Calculated properties

Compound; Space group; Case; Method; Remark; Result; measured
Hf2WCr3; R-3m, No. 166; substitutional Zr impurity at the Hf site (ZrHf), doped with 12.5% zirconium; r2SCAN+rVV10; -; density of states within about 0.4 eV of the Fermi energy 0.610 states/eV per atom; -
Bi3SbTe6(010); P21/m, No. 11; 4.3 Å thin film; HISS; -; theoretical Eg 1.8 eV; -
Mn4CuAl5; P4/mmm; neutral Cu vacancy, 40-atom cell; r²SCAN; -; "density of states within about 0.4 eV of the Fermi energy 0.459 states/eV per atom; spin polarization around the Fermi energy -27.38 %; total spin moment per cell 43.51 Bohr magnetons; largest on-site spin moment 2.991 Bohr magnetons"; -
La4Sc(101); I4/mmm, No. 139; 10.7 Å thin film; GGA-PBEsol; -; density of states within about 0.2 eV of the Fermi energy 1.681 states/eV per atom; -
Cu2Al3; P-3m1; -; HSE; -; theoretical Eg 0.0 eV; -
Ta2W2S7Se; Cm, No. 8; substitutional As impurity at the S site (AsS) (site 7 of 7), 1 out of 21; HSE12s; -; density of states within about 0.4 eV of the Fermi energy 0.245 states/eV per atom; -
Cr4ZnC2P; P-6m2, No. 187; substitutional In impurity at the Zn site (InZn), 1 out of 4; r²SCAN; doubtful: the cells may be in different spin or electronic states, so their differences needn't come from the stated change; substitution energy -1.9 eV; -
Ca3SiO; Imma; Hf substituting for Ca (10-fold site), 1 in 18; r²SCAN; -; "lattice constant a 6.612 Å; b 9.375 Å; c-axis length 6.610 Å; average distance from the dopant site to its 2 nearest neighbors 2.135 Å; relative variation of the volume per atom -1.256 %"; -
Rb2NiSb2; Cmcm, No. 63; -; r2SCAN+rVV10; -; theoretical Eg 0.4 eV; -
MnIr2Ni6; P-1, No. 2; -; r²SCAN; not the ground state; E_f -0.1 eV per atom; -
α-Zn3V2O8; -; substitutional Ir impurity at the vanadium site (Ir_{V}), 1 out of 4; r²SCAN; -; "lattice constant a 6.065 Å; b 11.57 Å; c-axis length 8.291 Å; average distance from the dopant site to its 4 nearest neighbors 1.867 Å; relative variation of the volume per atom 0.992 %"; -
TiTa6Nb2(11-20); P-3m1, No. 164; 9.2 Å thin film; r²SCAN; -; work function 4.8 eV; -
Mg8Ag6AlGa; I4/mmm, No. 139; -; r²SCAN; -; "calculated density 5.349 g/cm³; mean nearest-neighbour distance 2.854 Å; lattice constant a 4.742 Å; c-axis length 25.91 Å; average distance from Ga to its 8 nearest neighbors 2.891 Å; average distance from Al to its 8 nearest neighbors 2.891 Å"; -
Zr2Co2Al(100); P4/mbm, No. 127; 10.3 Å thin film; SOGGA; -; density of states within about 0.2 eV of the Fermi energy 0.847 states/eV per atom; -
HP2-SiS2; P21/c, No. 14; -; HSE; -; E_f -0.7 eV per atom; SiS2 (Ibam): formation enthalpy -250 kJ/mol (298 K, thermochemical tables)
CaPt4Ge2(001); P42/mnm, No. 136; 7.9 Å thin film; HSE; doubtful: it includes the strain energy of another functional's geometry; surface energy σ 1.5 J m⁻²; -
Cu2Al; I41/amd; (001) surface, 16.7 Å film; HISS; -; density of states within about 0.2 eV of the Fermi energy 0.207 states/eV per atom; -
Mg2PdBi; P4/mmm, No. 123; substitutional Zn impurity at the Mg site (ZnMg), 1 out of 16; GGA-PBEsol; -; density of states within about 0.4 eV of the Fermi energy 0.355 states/eV per atom; -
Tl2ZnF4(100); I4/mmm, No. 139; 10.3 Å thin film; HISS; -; theoretical lowest direct bandgap 4.787 eV; -
Sr2PtZn3Ge4; P-4m2, No. 115; neutral Ge-on-Zn antisite (GeZn) (5-fold site), 30-atom cell, chemical potentials of the pure elements; DFT-LDA; doubtful: it includes the strain energy of another functional's geometry; formation enthalpy 0.1 eV; -
Pd2AuCu3; P4/mmm; -; GGA-PBEsol; -; lowest zone-center optical phonon frequency (negative if imaginary) 91.98 cm^-1; -
ThRuSi3; I4mm; -; r²SCAN; -; density of states within about 0.4 eV of the Fermi energy 0.345 states/eV per atom; -
CuHgO2(010); C2/m, No. 12; 7.5 Å thin film; HSE12; -; net magnetic moment μ 0.1 μ_B/atom; -
MnFeAl2(100); I-4m2, No. 119; 7.2 Å thin film; TASK; -; "density of states within about 0.2 eV of the Fermi energy 0.313 states/eV per atom; spin polarization around the Fermi energy -14.68 %; largest on-site spin moment 3.931 Bohr magnetons"; -